Calculated properties

Mo2 Pd1 Ti3 in P4/mmm; DFT-PBEsol; electrical resistivity at 300 K 34.5 μΩ-cm
Ag1 Ba2 O4 Sc1 in P4/mmm; SCAN+rVV10; heat of formation -2.83 eV/atom
Be1 Hg1 S3 Zn1 in Imm2, +0.75% biaxial strain in the (100) plane; r2SCAN+D4 (remark: without LO-TO splitting); highest Γ-point phonon frequency 543 cm-1
Pb1 Si1 Sn2 in R3m; DFT (LDA); heat of formation 0.19 eV/atom
ordered Mg$_{0.25}$Cd$_{0.25}$Zn$_{0.5}$S in Amm2; GW (G0W0 from r2SCAN); calculated E$_{gap}$ 3.28 eV
F4 O1 Rb2 S1 Te1 in Cm; DFT-r2SCAN; ρ 3.863 g cm⁻³; mean NN distance 2.169 Å; lattice constant a 11.38 Å; b lattice parameter 6.204 Å; lattice parameter c 5.151 Å; angle between the a and c axes of the conventional cell 93.06 degrees
ordered Cs$_{0.5}$K$_{0.5}$LiTe in P4mm; DFT (LDA); calculated minimum vertical band gap 2.279 eV
Ga4B2PSb5 in P3m1; DFT-r2SCAN; ρ 5.493 g cm⁻³; mean NN distance 2.410 Å; lattice constant a 4.050 Å; lattice parameter c 20.02 Å; B-site bond length averaged over the 4 nearest neighbours 2.398 Å
Cl3 In1 K1 in R3; r2SCAN+D3(BJ)-ATM; heat of formation -1.70 eV/atom
Fr2NbOF5 in I4mm, -4.5% uniaxial strain along [100]; DFT-r2SCAN (remark: without LO-TO splitting); highest Γ-point phonon frequency 888 cm-1
C2 Mo3 Nb1 in P$\bar{3}$m1; vdW-DF-cx (remark: doubtful: it includes the strain energy of another functional's geometry); mixing energy relative to CMo$_{2}$ and CNb$_{2}$ in the P$\bar{3}$m1 structure -29.09 meV per atom
Fe6ZnGe in P4/mmm; DFT-PBEsol; atomic volume 11.6 Å³/atom
B1 Nb1 S1 in R$\bar{3}$m, on the lattice of NbBSe; rVV10; density of states within about 0.2 eV of the Fermi energy 0.201 states/eV per atom
calcium hexafluorotitanate in Fm$\bar{3}$m; r2SCAN+rVV10+SOC; atomic volume 17.3 Å³/atom; vs measured: CaTiF6 (R-3m): volume 16.99 Å³/atom (diffraction)
Fe1 Ni2 Ta1 in I4/mmm; DFT-r2SCAN; magnetic moment 0.57 μ_B/atom
Al1 Ga3 N1 Sb3 in Pmm2; r2SCAN+SOC; atomic volume 23.0 Å³/atom